DFT results

According to LDA, GaBAsSb (space group Cc) (remark: doubtful: it includes the strain energy of another functional's geometry) has a ΔH<sub>f</sub> of 0.1 eV atom⁻¹.
At the HISS level, B2 VRu (space group Pm-3m) (-3% biaxial strain in the (111) plane) shows a volume of 13 Å³/atom. In the lab, unstrained VRu (Pm-3m) shows a volume of 13.50 Å³/atom (diffraction).
According to PBEsol, TiSe (space group P63/mmc) (-0.5% uniaxial strain along [0001]) (remark: without LO-TO splitting) has a highest optical phonon frequency at Γ of 277 cm^-1.
According to rev-vdW-DF2, ordered HfTe<sub>0.75</sub>Se<sub>0.25</sub> (space group I4mm) has a DOS within ~0.4 eV of E<sub>F</sub> of 0.639 states/eV per atom.